DFT results

Pd3PtGe2Si2 in Pm, monoclinic / PET-MAD-S 1.6 (machine-learned potential) / mean atomic volume: 15.6 Å3/atom
Cu2TlS2 in I4/mmm, tetragonal / GGA-PBEsol / mean atomic volume: 18.3 Å3/atom [experimental value: volume = 19.09 Å³/atom (diffraction)]
PdAu in P4/nmm, tetragonal / GGA-PBE / mean atomic volume: 16.6 Å3/atom
CSi3 in P3m1, trigonal / Tersoff (force field) / mean atomic volume: 14.5 Å3/atom
Ga2TeSe in R3m / r²SCAN+D3(BJ) / mean atomic volume: 27.4 Å3/atom
Fe5Ni in R-3m, rhombohedral / GGA-PBE / mean atomic volume: 13.8 Å3/atom
Mg5Au in R32, rhombohedral / EAM (force field) / mean atomic volume: 21.3 Å3/atom
BaCaZr2O6 in I-42m, tetragonal / SevenNet-l3i5+D3(BJ) (machine-learned potential) / mean atomic volume: 14.2 Å3/atom